Formula; Space group; System; experiment; Functional; Cell volume per atom [Å³ per atom]
tetragonal BCNiY; P4/nmm; -; -; r2SCAN; 12
AcTh3N5; R3m; -; -; r2SCAN; 18
cubic CaLuPd2; Fm-3m; -; -; r2SCAN; 20
Tl2CdSe2; P-4m2; -; -; r2SCAN+rVV10; 29
Ag3SBr; Fmm2; -; -; PBEsol; 21
L21 Cu2InY; -; -; volume = 17.98 Å³/atom (diffraction); PBE; 18
tetragonal Ga3Zr; I4/mmm; -; volume = 17.21 Å³/atom (diffraction); r2SCAN; 17
Ga2Al2SeS5; P2/m; -; -; optB86b-vdW; 21
orthorhombic CaGeNi; Pnma; -; -; r2SCAN; 18
La2RuIr; I4/mmm; no spin; -; r2SCAN+rVV10; 22
rhombohedral Ba4Cd2Pd11; R-3m; -; -; r2SCAN; 22
rhombohedral CsF3Sc; R-3m; -; -; r2SCAN+rVV10; 17
tetragonal Rb2Si12Yb5; P-4m2; -; -; r2SCAN+rVV10; 21
tetragonal CsRh2Sb2; I4/mmm; -; -; r2SCAN+rVV10; 27
inverse perovskite Ba3OPb; Pm-3m; -; volume = 32.54 Å³/atom (diffraction); PBE; 34
rhombohedral Al2B4V; R-3m; -; -; r2SCAN; 9
Sr3Al2O5Cl2; I4/mmm; -; Sr3Al2O5Cl2 (P212121): volume = 17.43 Å³/atom (diffraction); r2SCAN+rVV10; 14
orthorhombic Ag2Cl4Pd; Cmce; -; volume = 23.43 Å³/atom (diffraction); r2SCAN+rVV10; 23
trigonal Br2Cd2O; P-3m1; -; -; r2SCAN+rVV10; 21
Cs2Na6Pd; P-4m2; -; -; r2SCAN+rVV10; 55
hexagonal Na2O6SnTe; P6_322; -; Na2O6SnTe (P21/c): volume = 11.35 Å³/atom (diffraction); r2SCAN+rVV10; 13
tetragonal As2Ir2Rb; I4/mmm; -; -; r2SCAN; 23
ThRuSi3; I4mm; -; -; r2SCAN+rVV10; 18
hexagonal GaNi2Zr; P6_3/mmc; -; GaNi2Zr (Fm-3m): volume = 14.21 Å³/atom (diffraction); r2SCAN; 14